{"compound": "RhNiP", "space_group": "P-62m", "system": "(10-10) surface, 10.2 Å film", "method": "optB88-vdW", "remark": "doubtful: it includes the strain energy of another functional's geometry", "γ_surf [J m-2]": 1.6}
{"compound": "tetragonal TiIrPt₂", "space_group": "P4/mmm, tetragonal", "method": "r²SCAN", "DOS near EF (about ±0.4 eV) [states/eV per atom]": 0.492}
{"compound": "rhombohedral YSc₄CuS₈", "space_group": "R3m, rhombohedral", "system": "neutral S vacancy (VS) (next to 4 Sc), 28-atom host supercell", "method": "HSE", "calculated widest DOS gap near the Fermi level EF [eV]": 1.243, "calculated E_LUMO − E_HOMO [eV]": 0.749}
{"compound": "trigonal CdHgZnSe₃", "space_group": "P3m1, trigonal", "system": "neutral Hg vacancy (VHg) (site 1 of 2), 36-atom host supercell", "method": "GGA-PBEsol", "calculated E_LUMO − E_HOMO [eV]": 0.000}
{"compound": "orthorhombic BeCd₂O₃", "space_group": "Cmc2₁, orthorhombic", "method": "GGA-PBEsol", "calculated widest DOS gap near the Fermi level EF [eV]": 0.766, "calculated E_LUMO − E_HOMO [eV]": 0.766}
{"compound": "SrCa₄Au₂", "system": "(001) thin film, about 8 Å thick, orientation given in the ordered crystal's axes, with barium in place of the outermost calcium", "method": "GGA-PBEsol", "average nearest-neighbour interatomic distance [angstrom]": 3.041, "distance between the outermost atomic planes [angstrom]": 8.073, "nearest-neighbour distance from a substitution site to the rest of the slab [angstrom]": 3.188}
{"compound": "Cd2HgS2Se", "space_group": "Imm2", "system": "Cl substituting for Se, 1 in 5", "method": "r²SCAN", "substitutional energy [eV]": 0.0}
{"compound": "cubic Ba₂CrNbO₆", "space_group": "Fm3̄m, cubic", "method": "r²SCAN", "remark": "not the ground state", "formation energy from the elements [eV atom⁻¹]": -3.1}
{"compound": "tetragonal CaMgIn", "space_group": "I4/mmm, tetragonal", "system": "Ag substitutional on Mg (AgMg), 1/10 substitution", "method": "LDA", "remark": "doubtful: it includes the strain energy of another functional's geometry", "substitutional energy [eV]": -0.2}
{"compound": "trigonal Ba₂SrAl₂SnO₉", "space_group": "P3̄m1, trigonal", "method": "MACE-MPA-0 (machine-learned potential)", "Debye temperature from elastic wave velocities [K]": 496.6}
{"compound": "Ca2Au2Zn", "space_group": "P4/mbm", "system": "(100) surface, 11.0 Å film", "method": "r²SCAN", "γ_surf [J m-2]": 0.8}
{"compound": "InAl5N4As2", "space_group": "R3", "method": "r²SCAN", "length of lattice vector a [angstrom]": 6.016, "c lattice constant [angstrom]": 18.13}
{"compound": "CaCu4Zn2", "space_group": "I4/mmm", "system": "(101) surface, 7.8 Å film", "method": "r²SCAN", "DOS near EF (about ±0.2 eV) [states/eV per atom]": 0.406}
{"compound": "rhombohedral MoIr₃O₈", "space_group": "R3̄, rhombohedral", "system": "Cl substitutional on O (ClO) (next to 3 Ir), 1/16 substitution", "method": "PBEsol+DMFT", "largest local d moment surviving at long times in the paramagnet [μ_B]": 0.539, "highest instantaneous on-site magnetic moment of the d electrons [μ_B]": 1.741}
{"compound": "BaIrRh2In4", "space_group": "R-3m", "system": "(10-10) surface, 5.2 Å film", "method": "r²SCAN", "E_vac − EF [eV]": 3.6}
{"compound": "tetragonal MgPt₂Ni", "space_group": "I4/mmm, tetragonal", "method": "EAM (force field)", "remark": "doubtful: it relaxed to a cell whose proportions differ from the given one's by over 8%", "shear modulus (VRH average) [GPa]": 44.60, "E_Hill [GPa]": 123.9, "elastic modulus C11 [GPa]": 227.3, "elastic modulus C12 [GPa]": 198.6, "elastic modulus C13 [GPa]": 159.3, "elastic modulus C33 [GPa]": 202.2}
{"compound": "HfCoAl2", "space_group": "P4/mmm", "system": "neutral Co interstitial, 32-atom cell", "method": "r2SCAN+rVV10", "DOS near EF (about ±0.4 eV) [states/eV per atom]": 0.459, "electron spin polarization in an energy window around EF [%]": -12.00, "largest single-site spin moment (m_max) [μ_B]": 1.172}
{"compound": "tetragonal ordered TiPtCuIn₀.₅Al₀.₅", "space_group": "P4̄m2, tetragonal", "system": "neutral Ti-on-Al antisite defect (TiAl), 32-atom host supercell", "method": "SG4", "DOS near EF (about ±0.4 eV) [states/eV per atom]": 0.467}
{"compound": "2H-niobium disulfide", "system": "F substitutional on S (FS), 1/16 substitution", "method": "PBEsol+DMFT", "largest local d moment surviving at long times in the paramagnet [μ_B]": 0.208, "highest instantaneous on-site magnetic moment of the d electrons [μ_B]": 1.695}
{"compound": "monoclinic Rb₂CdZn₂O₄", "space_group": "C2/m, monoclinic", "system": "(110) face, thickness t = 6.5 Å", "method": "MACE-MPA-0 (machine-learned potential)", "γ_surf [J m-2]": 0.4}
{"compound": "tetragonal ZrMn₂P₂", "space_group": "I4/mmm, tetragonal", "system": "(100) face, thickness t = 3.8 Å", "method": "GGA-PBEsol", "DOS near EF (about ±0.2 eV) [states/eV per atom]": 0.850, "electron spin polarization in an energy window around EF [%]": 25.70, "largest single-site spin moment (m_max) [μ_B]": 0.612}
{"compound": "β-CuCNS", "space_group": "P6₃mc, hexagonal", "system": "Bi substitutional on S (BiS), 1/8 substitution", "method": "LDA", "remark": "doubtful: it includes the strain energy of another functional's geometry", "substitutional energy [eV]": 2.7}
{"compound": "m-lanthanum niobate", "system": "Ru substitutional on Nb (RuNb), 25% Ru doping", "method": "HSE", "remark": "doubtful", "calculated widest DOS gap near the Fermi level EF [eV]": 1.856, "expt.": "LaNbO4 (C2/c): optical gap 4.35 eV (from a fit that allows for excitons, at an unstated temperature, by diffuse reflectance, on a powder)"}
{"compound": "orthorhombic Si₈C₇Ge", "space_group": "Pmm2, orthorhombic", "system": "N substitutional on C (NC) (site 2 of 5), 1/14 substitution", "method": "r²SCAN", "length of lattice vector a [angstrom]": 3.132, "lattice parameter b [angstrom]": 6.397, "c lattice constant [angstrom]": 9.021, "avg. dopant–NN distance (4 neighbors) [angstrom]": 1.936, "volume change per atom [%]": -0.623}